First-principles data

evGW0@r2SCAN predicts that ordered GaTe0.5S0.5 (space group P-3m1) (0% unlike-species pairs, P-3m1 ordering) has a theoretical bandgap of 1.8 eV.

SCAN gives MoAlGe (space group I4mm) a theoretical bandgap of 0.0 eV.

MS2 gives L12 Ni3Fe (space group Pm-3m) (ε_biax = +4.5% in the (111) plane) a theoretical bandgap of 0.0 eV.

HSEsol gives B5P2As2Sb (space group R3m) a theoretical bandgap of 1.0 eV.

r2SCAN gives CaScPd2As2 (space group P-3m1) (at the lattice parameters of CaLaPd2As2) a theoretical bandgap of 0.0 eV.

HSE06+D3(BJ) predicts that HfPt2Se6 (space group C2/m) has a theoretical bandgap of 1.0 eV.

EV93 gives scheelite-type barium molybdate (space group I4_1/a) a theoretical bandgap of 4.3 eV. As measured, it has an optical gap of 4.43 eV (at an unstated temperature, by optical absorption, on a single crystal).

GW (G₀W₀@r2SCAN) gives Ba2BiBr (space group R-3m) (at the lattice parameters of Ba2BiI) a theoretical bandgap of 1.9 eV.

vdW-DF3-opt1 predicts that Pd5Au (space group P4/mmm) has a theoretical bandgap of 0.0 eV.

DSH gives RbCoO2 (space group P6_3/mmc) a theoretical bandgap of 5.3 eV.

r2SCAN+rVV10 gives IrGa4Al (space group I4/mcm) (ε_biax = -1.2% in the (001) plane) a theoretical bandgap of 0.0 eV.

r2SCAN gives IrCu3Al6 (space group P3m1) a theoretical bandgap of 0.0 eV.

PBEsol predicts that MgCoC4N4Se4 (space group I-4) has a theoretical bandgap of 0.9 eV.

MS-B86bl gives MgGeBi2 (space group P4/mmm) a theoretical bandgap of 0.0 eV.

HSE06 gives HfZrN2O (space group I4mm) a theoretical bandgap of 2.9 eV.

LAK gives LaCu3Sb2 (space group P-3m1) a theoretical bandgap of 0.0 eV.